DFT results

compound & space group & theory & result & observed \\
\hline
N$_{8}$H$_{8}$NaRhO$_{12}$ & Fm-3 & r2SCAN & band-gap shift per unit pressure -22.0 meV/GPa; calculated bandgap volume deformation potential α$_{V}$ 0.57 eV; calculated change in the smallest direct energy gap per unit volumetric strain 0.49 eV; K 26.1 GPa & - \\
2H-VSe2 & P63/mmc & r2SCAN+rVV10 & band-gap shift per unit pressure -62.5 meV/GPa; calculated bandgap volume deformation potential α$_{V}$ 1.97 eV; calculated change in the smallest direct energy gap per unit volumetric strain -0.22 eV; normalized volume derivative of the magnetic moment, (V/M)(dM/dV) 0.43; K 31.5 GPa & VSe2 (1T trigonal, P-3m1): bulk modulus = 46.5 GPa (300 K, high-pressure powder x-ray diffraction) \\
CsLaS$_{2}$O$_{8}$ & P2$_{1}$/c & r2SCAN & band-gap shift per unit pressure 85.6 meV/GPa; calculated bandgap volume deformation potential α$_{V}$ -2.39 eV; calculated change in the smallest direct energy gap per unit volumetric strain -2.40 eV; K 27.9 GPa & - \\
AlCsO$_{2}$ & Fd-3m & r2SCAN & band-gap shift per unit pressure 83.2 meV/GPa; calculated bandgap volume deformation potential α$_{V}$ -8.50 eV; calculated change in the smallest direct energy gap per unit volumetric strain -8.53 eV; K 102 GPa & - \\
Zn$_{2}$GeSiN$_{4}$ & P2$_{1}$ & r2SCAN & band-gap shift per unit pressure 32.1 meV/GPa; calculated bandgap volume deformation potential α$_{V}$ -6.40 eV; calculated change in the smallest direct energy gap per unit volumetric strain -6.40 eV; K 200 GPa & - \\
Bi$_{2}$BaS$_{4}$ & Cc & r2SCAN+rVV10 & band-gap shift per unit pressure 16.3 meV/GPa; calculated bandgap volume deformation potential α$_{V}$ -0.46 eV; calculated change in the smallest direct energy gap per unit volumetric strain -0.45 eV; K 27.9 GPa & - \\
Y3Ga5HfO14 & P321 & r2SCAN & band-gap shift per unit pressure 33.6 meV/GPa; calculated bandgap volume deformation potential α$_{V}$ -4.89 eV; calculated change in the smallest direct energy gap per unit volumetric strain -4.92 eV; K 145 GPa & - \\
Ca5MnO6 & C2/m & r2SCAN+U & band-gap shift per unit pressure -31.1 meV/GPa; calculated bandgap volume deformation potential α$_{V}$ 3.80 eV; calculated change in the smallest direct energy gap per unit volumetric strain 3.89 eV; normalized volume derivative of the magnetic moment, (V/M)(dM/dV) 0.01; K 122 GPa & - \\
Hg$_{3}$Te$_{2}$IBr & C2/m & r2SCAN+rVV10 & band-gap shift per unit pressure -179 meV/GPa; calculated bandgap volume deformation potential α$_{V}$ 3.97 eV; calculated change in the smallest direct energy gap per unit volumetric strain 4.51 eV; K 22.2 GPa & - \\
KCN$_{7}$ & P2$_{1}$/c & r2SCAN & band-gap shift per unit pressure -65.9 meV/GPa; calculated bandgap volume deformation potential α$_{V}$ 0.87 eV; calculated change in the smallest direct energy gap per unit volumetric strain 1.13 eV; K 13.3 GPa & - \\
PtS$_{2}$O$_{8}$ & C2/m & r2SCAN+rVV10 & band-gap shift per unit pressure -36.6 meV/GPa; calculated bandgap volume deformation potential α$_{V}$ 0.62 eV; calculated change in the smallest direct energy gap per unit volumetric strain 0.55 eV; K 16.9 GPa & - \\
bartelkeite (PbFeGe$_{3}$O$_{7}$(OH)$_{2}$·H$_{2}$O) & - & r2SCAN+U & band-gap shift per unit pressure 12.6 meV/GPa; calculated bandgap volume deformation potential α$_{V}$ -1.29 eV; calculated change in the smallest direct energy gap per unit volumetric strain -1.32 eV; normalized volume derivative of the magnetic moment, (V/M)(dM/dV) 0.01; K 102 GPa & - \\
AgGa(SO4)2 & C2/m & r2SCAN & band-gap shift per unit pressure 64.7 meV/GPa; calculated bandgap volume deformation potential α$_{V}$ -2.51 eV; K 38.8 GPa & - \\
Rh$_{2}$CaP$_{2}$ & P3$_{2}$21 & r2SCAN & band-gap shift per unit pressure 10.5 meV/GPa; calculated bandgap volume deformation potential α$_{V}$ -1.37 eV; calculated change in the smallest direct energy gap per unit volumetric strain -0.62 eV; K 130 GPa & - \\
C$_{6}$H$_{24}$B$_{2}$CrN$_{2}$ & C2/c & r2SCAN+rVV10 & band-gap shift per unit pressure 59.9 meV/GPa; calculated bandgap volume deformation potential α$_{V}$ -0.65 eV; calculated change in the smallest direct energy gap per unit volumetric strain -0.64 eV; normalized volume derivative of the magnetic moment, (V/M)(dM/dV) 0.04; K 10.8 GPa & - \\
MoBaN$_{3}$ & C2/m & r2SCAN & band-gap shift per unit pressure 6.7 meV/GPa; calculated bandgap volume deformation potential α$_{V}$ -0.71 eV; calculated change in the smallest direct energy gap per unit volumetric strain -0.76 eV; K 107 GPa & - \\
GeO & P2$_{1}$2$_{1}$2$_{1}$ & r2SCAN & band-gap shift per unit pressure -164 meV/GPa; calculated bandgap volume deformation potential α$_{V}$ 4.53 eV; calculated change in the smallest direct energy gap per unit volumetric strain 3.93 eV; K 27.6 GPa & - \\
Ba2SrCr2O8 & P1 & r2SCAN+U & band-gap shift per unit pressure -4.5 meV/GPa; calculated bandgap volume deformation potential α$_{V}$ 0.36 eV; calculated change in the smallest direct energy gap per unit volumetric strain 0.20 eV; normalized volume derivative of the magnetic moment, (V/M)(dM/dV) 0.14; K 78.7 GPa & - \\
C2H3Cl3 & Pnma & r2SCAN+rVV10 & band-gap shift per unit pressure -172 meV/GPa; calculated bandgap volume deformation potential α$_{V}$ 1.50 eV; calculated change in the smallest direct energy gap per unit volumetric strain 1.49 eV; K 8.7 GPa & - \\
CoZn$_{2}$TeO$_{6}$ & C2/c & r2SCAN+U & band-gap shift per unit pressure 18.2 meV/GPa; calculated bandgap volume deformation potential α$_{V}$ -2.79 eV; calculated change in the smallest direct energy gap per unit volumetric strain -2.79 eV; normalized volume derivative of the magnetic moment, (V/M)(dM/dV) 0.00; K 153 GPa & - \\
In$_{2}$BaTe$_{2}$Se$_{2}$ & Cccm & r2SCAN+rVV10 & band-gap shift per unit pressure -10.5 meV/GPa; calculated bandgap volume deformation potential α$_{V}$ 0.28 eV; calculated change in the smallest direct energy gap per unit volumetric strain -0.39 eV; K 26.5 GPa & - \\
Cd$_{2}$HgO$_{3}$ & R-3m & r2SCAN & band-gap shift per unit pressure 12.7 meV/GPa; calculated bandgap volume deformation potential α$_{V}$ -1.34 eV; calculated change in the smallest direct energy gap per unit volumetric strain -1.56 eV; K 106 GPa & - \\
V$_{4}$Sc$_{2}$O$_{9}$ & P2/c & r2SCAN+U & band-gap shift per unit pressure -8.8 meV/GPa; calculated bandgap volume deformation potential α$_{V}$ 1.83 eV; calculated change in the smallest direct energy gap per unit volumetric strain 1.83 eV; normalized volume derivative of the magnetic moment, (V/M)(dM/dV) 0.24; K 207 GPa & - \\
TiNbP$_{3}$O$_{12}$ & R3c & r2SCAN & band-gap shift per unit pressure 23.8 meV/GPa; calculated bandgap volume deformation potential α$_{V}$ -1.81 eV; K 75.8 GPa & - \\